We ran HSE06 on CsPbBr3 in Cmcm and found that its calculated lowest direct bandgap is 3.709 eV.
When a (100)-oriented surface of tetragonal AgPbSeF in P4/nmm, #129 (film thickness 4.1 Å) is calculated with HSE06, the calculated lowest direct bandgap is 2.419 eV.
When a two-dimensional (2D) nanosheet of trigonal SnZnSSe in P3m1, #156 (1 monolayer) is calculated with HSE06, the calculated lowest direct bandgap is 2.849 eV and the direction-averaged hole mass m_h (harmonic mean) is 1.913 m_e.
When a (111)-oriented slab of Cs2ThI6 (thickness t ≈ 14 Å (ordered-cell indices)) is calculated with HSE12, the calculated lowest direct bandgap is 4.299 eV.
We ran LDA on a two-dimensional (2D) nanosheet of trigonal SnBr2 in P-3m1, #164 (2-layer) and found that its calculated lowest direct bandgap is 2.144 eV. When bulk SnBr2 (Pnma) is measured, the band gap is 3.4 eV.
We ran HISS on a (010)-oriented surface of monoclinic Ga3Al2N2P3 in Cm, #8 (film thickness 5.3 Å) and found that its calculated lowest direct bandgap is 1.955 eV.
We ran r²SCAN on a (110)-oriented surface of monoclinic HgZn2S3 in P2_1, #4 (film thickness 3.8 Å) and found that its calculated lowest direct bandgap is 2.597 eV.
We ran r²SCAN+D3(BJ) on a two-dimensional (2D) nanosheet of monoclinic Sn2GeS2Se4 in C2/m, #12 (2-layer) and found that its calculated lowest direct bandgap is 0.718 eV.
When La2PbI2 in P-3m1 is calculated with HSE06+D3(BJ), the calculated lowest direct bandgap is 0.730 eV and the direction-averaged hole mass m_h (harmonic mean) is 0.553 m_e.
We ran PBEsol on a (11-20)-oriented surface of trigonal RaCd2P2 in P-3m1, #164 (film thickness 8.8 Å) and found that its calculated lowest direct bandgap is 0.583 eV.
When monoclinic NaGaAs in C2/m, #12 is calculated with HSE06, the calculated lowest direct bandgap is 0.951 eV.
When a (001)-oriented surface of orthorhombic SnS in P2_12_12_1, #19 (film thickness 8.3 Å) is calculated with HISS, the calculated lowest direct bandgap is 2.304 eV. Experiment gives bulk SnS (alpha-SnS, orthorhombic Pnma) a smallest direct gap of 1.3 eV (single crystal, 300 K, spectroscopic ellipsometry).